compound  symmetry  system  functional  remark  result  experimental value
Cs<sub>2</sub>BaSrTe<sub>2</sub>F<sub>2</sub>  P4mm, #99  under 3 GPa pressure  HSE06 hybrid DFT  -  volumetric strain -9.357 %  -
Ce<sub>2</sub>FeGe<sub>4</sub>  Amm2, #38  -  AM05+U  -  D(E) averaged from about 0.2 eV below to about 0.2 eV above E<sub>F</sub> 1.569 states/eV per atom; spin polarisation of the electronic states near the Fermi level -22.37 %; largest local spin magnetic moment μ<sub>spin</sub> 0.821 μB  -
orthorhombic LaTaO<sub>4</sub>  -  -  HSE06 hybrid DFT  -  theoretical min. direct gap 4.954 eV  -
Bi<sub>2</sub>Te<sub>3</sub>  C2/m, #12  -  rev-vdW-DF2  doubtful: it relaxed to a cell whose proportions differ from the given one's by over 8%  electron band mass 0.10 m₀  Bi2Te3 (tetradymite, R-3m): electron mass 0.58 m_e (density-of-states)
Co6Sn5Al  Cmmm  +3.6% biaxial strain in the (010) plane  r2SCAN meta-GGA  -  net spin moment 0.46 μB per atom  -
RbCuWO<sub>4</sub>  I-4, #82  biaxially strained by +3% in the (001) plane, cell otherwise fixed  DFT (PBEsol)  -  strain energy per atom 4.058 meV per atom; average in-plane normal stress (+ tensile, − compressive) 1.401 GPa  -
CdHg<sub>4</sub>Se<sub>5</sub>  I-4, #82  -  N12  -  formation energy per atom -0.25 eV atom⁻¹  -
KPtO<sub>6</sub>I  P312, #149  -  DFT (PBEsol)  -  formation energy per atom -0.87 eV atom⁻¹  -
Mg4Au3Ga  R-3m  -  PET-OMAD-S (machine-learned potential)  -  B<sub>0</sub> 76 GPa  -
Cs<sub>2</sub>Hg<sub>2</sub>Br<sub>2</sub>I<sub>3</sub>Cl  Pm, #6  under uniaxial strain of +1.6% in the [001] direction  RS-DDH  doubtful: the cell may not be fully relaxed  theoretical min. direct gap 4.069 eV  -
NbVInC  P-3m1, #164  -  DFT (PBEsol)  without LO-TO splitting  maximum zone-center phonon frequency (no LO-TO splitting) 678 cm^-1  -
Ti2Cr  I4/mmm  -  MACE-MPA-0 (machine-learned potential)  -  elastic constant C<sub>44</sub> 24.56 GPa; Voigt-Reuss-Hill Poisson ratio ν<sub>VRH</sub> 0.342; longitudinal wave speed c<sub>L</sub> in a polycrystal 5.182 km/s; speed of sound (shear waves, polycrystal) 2.542 km/s; θ<sub>D</sub> from the mean sound velocity 346.4 K  -
Pd<sub>5</sub>Ag<sub>2</sub>Cu<sub>2</sub>Sn<sub>3</sub>  Imm2, #44  under uniaxial strain of -2.4% in the [001] direction  r2SCAN meta-GGA  -  cell volume per atom 16.2 Å^3/atom  -
Sc3TiO  Pm-3m  on the lattice of Sc3SnO  PBEsol+DMFT  -  maximum long-time d-shell magnetic moment in the paramagnetic phase 0.977 μB; largest equal-time local magnetic moment of any d shell 1.890 μB; quasiparticle mass renormalisation 1.444  -
Sc<sub>3</sub>Te<sub>4</sub>  I-43d, #220  -  MACE-MPA-0 (machine-learned potential)  -  softest optical mode frequency at q = 0 (negative if unstable) -75.44 cm^-1  -
T′-type La<sub>3</sub>Ni<sub>2</sub>O<sub>6</sub>  -  (001)-plane biaxial strain: +2.4%  r2SCAN meta-GGA  -  a-axis length 4.026 angstrom; unit-cell parameter c 19.20 angstrom; volumetric mass density 6.722 g/cm³; average nearest-neighbor distance 2.195 angstrom; shortest La nearest-neighbour distance 2.374 angstrom; maximum distance from La to its first-shell neighbors 2.571 angstrom  unstrained La3Ni2O6 (I4/mmm): a = 3.969, c = 19.315 Å (298 K, diffraction)
TaTi5Co2  P-4m2  -  r²SCAN-L  doubtful: it includes the strain energy of another functional's geometry  formation energy per atom -0.09 eV atom⁻¹  -
Cs3CrO8  I-42m  -  DFT (PBEsol)  -  electron band mass 3.25 m₀  -
rhombohedral La2MnNiO6  R-3  -  DFT (PBEsol)  -  largest local spin magnetic moment μ<sub>spin</sub> 2.859 μB  La2MnNiO6 (double perovskite): ordered moment 3 μB (ceramic, for Mn, neutron diffraction)
InAl<sub>2</sub>As<sub>3</sub>  Cm, #8  Imm2 configuration  DFT (PBEsol)  -  median energy of optical excitations 3.955 eV; ΔE vs. Cc order 1.300 meV per atom  -
BaPbCo<sub>2</sub>O<sub>6</sub>  P-6m2, #187  moments aligned ferromagnetically  DFT (PBEsol)  -  net spin moment 0.20 μB per atom  -
C<sub>14</sub>H<sub>10</sub>Br<sub>4</sub>FeS<sub>9</sub>  P-1, #2  -  HSE06+D3(BJ)  -  largest local spin magnetic moment μ<sub>spin</sub> 3.984 μB  -
Ni5CuIn2  R-3m  -  PET-OMat-S (machine-learned potential)  -  formation energy per atom -0.04 eV atom⁻¹  -
InScZnO<sub>4</sub>  R3m, #160  -  WC  -  cell volume per atom 12.6 Å^3/atom  -
Ir<sub>2</sub>NiCuAl<sub>4</sub>  Amm2, #38  -  r²SCAN+rVV10  -  D(E) averaged from about 0.2 eV below to about 0.2 eV above E<sub>F</sub> 0.287 states/eV per atom  -
MgAu2Ga  Fm-3m  -  mBEEF  -  cell volume per atom 16.3 Å^3/atom  MgAu2Ga (P63/mmc): volume 17.91 Å³/atom (297 K, diffraction)
Cd6S2Se3Te  Cm  -0.8% biaxial strain in the (001) plane  Stillinger-Weber (force field)  -  strain energy per atom 1.168 meV per atom; average in-plane normal stress (+ tensile, − compressive) -0.828 GPa  -
Tl<sub>3</sub>AlSn<sub>4</sub>  Cmmm, #65  -  r2SCAN meta-GGA  doubtful  D(E) averaged from about 0.2 eV below to about 0.2 eV above E<sub>F</sub> 0.392 states/eV per atom  -
TaPd<sub>6</sub>Bi  P4/mmm, #123  -  DFT (PBEsol)  -  theoretical VBM–CBM gap 0.00 eV  -
PdAlF6  C2/m  -  rev-vdW-DF2  -  formation energy per atom -2.35 eV atom⁻¹  -
MnVSe<sub>3</sub>  P2<sub>1</sub>/m, #11  -  PET-OMat-S (machine-learned potential)  doubtful: it includes the strain energy of another functional's geometry  formation energy per atom -0.59 eV atom⁻¹  -
HfOI2  R3m  at 1.5 GPa  rev-vdW-DF2  -  median energy of optical excitations 4.521 eV  -